{"compound": "rhombohedral Al3 As5 In4 P2", "space_group": "R3m, No. 160", "method": "MS1", "computed energy gap [eV]": 0.8}
{"compound": "MnAu3Ga", "space_group": "P21/m", "method": "PBEsol", "computed energy gap [eV]": 0.0}
{"compound": "rhombohedral Cu6 Ni1", "space_group": "R-3, No. 148", "method": "WC", "ΔH_f [eV/atom]": 0.0}
{"compound": "cubic Fe1 Ga1 Ir1 Pt1", "space_group": "F-43m, No. 216", "method": "PBEsol+SOC", "total magnetic moment per atom [Bohr magnetons per atom]": 0.9}
{"compound": "orthorhombic Mo1 O3", "space_group": "Cmcm, No. 63", "method": "HSE06", "computed minimum direct band gap [eV]": 1.922, "measured": "Mo1 O3 (orthorhombic alpha-Mo1 O3, Pnma): smallest direct gap 3.2 eV (nanostructure, diffuse reflectance spectroscopy)"}
{"compound": "monoclinic Fe2 Os1 P4 Ru1", "space_group": "Pm, No. 6", "method": "PBEsol", "ΔH_f [eV/atom]": -0.6}
{"compound": "Cs2CuIrBr6", "space_group": "Fm-3m", "method": "MACE-MPA-0 (machine-learned potential)", "remark": "without LO-TO splitting", "top zone-centre optical mode [cm⁻¹]": 167}
{"compound": "AuCu3-type USn3", "method": "HSE06", "remark": "not the ground state; doubtful", "total magnetic moment per atom [Bohr magnetons per atom]": 0.6}
{"compound": "cubic Au2 Ga1 Mg1", "space_group": "Fm-3m, No. 225", "system": "+1.6% biaxial strain parallel to (001)", "method": "r2SCAN", "computed energy gap [eV]": 0.0}
{"compound": "rhombohedral Bi1 Na1 S1 Te1", "space_group": "R3m, No. 160", "method": "PBEsol", "computed minimum direct band gap [eV]": 1.424}
{"compound": "PbFe4As10O22", "space_group": "P-1", "system": "-0.5% biaxial strain in the (001) plane", "method": "rVV10", "remark": "not the ground state", "computed energy gap [eV]": 0.2}
{"compound": "rhombohedral Al1 In1 Se3", "space_group": "R3m, No. 160", "method": "r2SCAN+rVV10", "CBM effective mass [m_e]": 0.15}
{"compound": "Ba2MgSe2F2", "space_group": "P-4m2", "method": "SevenNet-0+D3(BJ) (machine-learned potential)", "softest optical mode frequency at q = 0 (negative if unstable) [cm⁻¹]": 68.63}
{"compound": "monoclinic Pb3 S1 Se1 Te1", "space_group": "C2/m, No. 12", "system": "+2.4% biaxial strain parallel to (100)", "method": "HSE06", "computed energy gap [eV]": 0.7}
{"compound": "trigonal Al2 Cd2 S4 Se1", "space_group": "P-3m1, No. 164", "method": "PET-OMat-S+D3(BJ) (machine-learned potential)", "V/N [Å³ per atom]": 22}
{"compound": "orthorhombic Cr5 Ni1 Rh1 V1", "space_group": "Pmm2, No. 25", "method": "r2SCAN", "remark": "doubtful", "ΔH_f [eV/atom]": 0.2}
{"compound": "tetragonal Ni1 Si2 Ta2", "space_group": "P4/mbm, No. 127", "method": "HSE06", "electronic density of states near the Fermi level (within about 0.2 eV) [states/eV per atom]": 0.360}
{"compound": "tetragonal Co1 La1 Pb6", "space_group": "P4/mmm, No. 123", "method": "r2SCAN", "electronic density of states near the Fermi level (within about 0.2 eV) [states/eV per atom]": 0.740}
{"compound": "tetragonal Ag1 Cu2 Sb1 Te4", "space_group": "I-42m, No. 121", "method": "PBEsol", "ΔH_f [eV/atom]": 0.0}
{"compound": "orthorhombic Ni1 Zr4", "space_group": "Fmmm, No. 69", "system": "same cell size and shape as Nb4Ni", "method": "SOGGA", "computed energy gap [eV]": 0.0}
{"compound": "tetragonal Ir1 Mo1 Ni3 Rh3", "space_group": "P-4m2, No. 115", "method": "PBEsol", "ΔH_f [eV/atom]": 0.0}
{"compound": "Co3Bi", "space_group": "I4/mmm", "method": "WC", "electronic density of states near the Fermi level (within about 0.2 eV) [states/eV per atom]": 1.527, "mean carrier speed at the Fermi energy [10⁵ m/s]": 1.869, "spin polarization ratio near the Fermi energy [%]": -51.77, "highest spin moment of any atom [Bohr magnetons]": 1.387}
{"compound": "monoclinic Al3 As6 B1 Ga2", "space_group": "Cm, No. 8", "system": "+1.2% biaxial strain parallel to (010)", "method": "PBEsol", "CBM effective mass [m_e]": 0.15}
{"compound": "tetragonal Mo1 S4 Sn1", "space_group": "I41md, No. 109", "method": "mBEEF", "computed energy gap [eV]": 0.0}
{"compound": "MgZn3O4", "space_group": "Pm", "system": "-1.5% uniaxial strain along [001]", "method": "PBEsol", "softest optical mode frequency at q = 0 (negative if unstable) [cm⁻¹]": 94.23}
{"compound": "orthorhombic Cu2 Ge1 Se4 Zn1", "space_group": "Aem2, No. 39", "method": "r2SCAN", "relative energy vs. I-42m ordering [meV per atom]": 0.901}
{"compound": "tetragonal Al2 Mo5 Ti1", "space_group": "P-4m2, No. 115", "method": "vdW-DF2", "computed energy gap [eV]": 0.0}
{"compound": "hexagonal C1 Ni3", "space_group": "P6322, No. 182", "system": "(10-10) in-plane biaxial strain of +2.25%, no out-of-plane cell relaxation", "method": "PBEsol", "electronic density of states near the Fermi level (within about 0.2 eV) [states/eV per atom]": 0.665, "elastic strain energy [meV per atom]": 14.49, "avg. in-plane stress (+ = tension) [GPa]": 10.32}
{"compound": "tetragonal B2 Fe3", "space_group": "P4/mbm, No. 127", "system": "pressurized to 1.5 GPa", "method": "r2SCAN", "electronic density of states near the Fermi level (within about 0.2 eV) [states/eV per atom]": 0.415, "spin polarization ratio near the Fermi energy [%]": -23.87, "highest spin moment of any atom [Bohr magnetons]": 2.569}
{"compound": "orthorhombic C1 O2", "space_group": "Pbcn, No. 60", "system": "pressurized to 2 GPa", "method": "DD-RSH-CAM", "computed energy gap [eV]": 12.2}
{"compound": "tetragonal Br1 Cs2 F2 I3", "space_group": "I4mm, No. 107", "method": "r2SCAN", "V/N [Å³ per atom]": 38}
{"compound": "hexagonal In1 Pt2 Si1 Zn4", "space_group": "P-6m2, No. 187", "system": "same cell size and shape as Pt2Zn4AlSi", "method": "r2SCAN", "avg. NN distance r_NN [angstrom]": 2.512, "mean distance d_avg of the 3 nearest atoms from the In site [angstrom]": 2.417}